| compound | space group | system | functional | remark | net magnetic moment μ [μB per atom] | experimental value |
|---|---|---|---|---|---|---|
| RbPrSe2 | R-3m, No. 166 | at 1.5 GPa | mBEEF | - | 0.50 | - |
| TiMn2Se6 | P-3m1, No. 164 | - | r2SCAN+rVV10 | - | 0.67 | - |
| MoIrCo6 | P4/mmm, No. 123 | - | r2SCAN | - | 1.21 | - |
| Rb2MnCl6 | Fm-3m | spins parallel | BEEF-vdW | - | 0.33 | - |
| CrCu2ZnN | P4/mmm, No. 123 | (001) biaxial strain, ε∥ = -4.5%, ε⊥ = 0 | r2SCAN | - | 0.58 | - |
| DyCuPb | P4/nmm, No. 129 | - | HISS | doubtful: the cells may be in different spin or electronic states, so their differences needn't come from the stated change | 1.73 | - |
| RuCo4Ga3 | P4/mmm, No. 123 | - | LDA | doubtful | 0.09 | - |
| Au2FeGeSe4 | Pmn21 | - | PBEsol | not the ground state | 0.43 | - |
| CoRhCl6 | R-3, No. 148 | at 12 GPa | MN12-SX | - | 0.00 | - |
| infinite-layer GdNiO2 | - | at 4 GPa | HSE06 | - | 1.99 | - |
| Mo2Re2S3Te5 | P3m1, No. 156 | - | PBEsol | - | 0.00 | - |
| iron(II) pyrophosphate | P21/c, No. 14 | - | HSE06 | - | 0.73 | - |
| Fe2PdMn6 | C2/m, No. 12 | +1.6% (001) biaxial strain | PBEsol | not the ground state; doubtful | 0.18 | - |
| La2Ni2O5 | C2/c, No. 15 | at 6 GPa | HSE06 | - | 0.22 | - |
| Mn2Ga5 | P4/mbm | +2.4% biaxial strain in the (110) plane | r2SCAN | - | 0.80 | unstrained Mn2Ga5 (P4/mbm): saturation moment per atom 0.3871 μB (magnetisation measurement) |
| Co5PtCu | I4mm, No. 107 | - | BEEF-vdW | - | 1.22 | - |
| MnSn2TaO8 | Cmmm | - | AM05 | - | 0.33 | - |
| Ca2MnO3 | Immm, No. 71 | +3.6% strain along the [010] axis, no transverse cell relaxation | HSE06 | - | 0.00 | - |
| FePt2Ga | I4/mmm, No. 139 | - | LDA | - | 0.79 | - |
| EuZnSbF | P4/nmm | - | LDA | - | 1.73 | - |
| VMnPt4Al2 | P4mm, No. 99 | - | PBEsol | - | 0.00 | - |
| Ni5Cu2Au2 | Immm | -1% biaxial strain in the (001) plane | PBEsol | - | 0.19 | - |
| Fe6CN2 | P-31m, No. 162 | at 15 GPa | vdW-DF-cx | - | 0.84 | - |
| iron carbide | R-3c, No. 167 | - | r2SCAN | - | 1.74 | Fe3C (cementite, Pnma): saturation moment per atom 1.2 μB (291 K, average per Fe atom at 18 C) |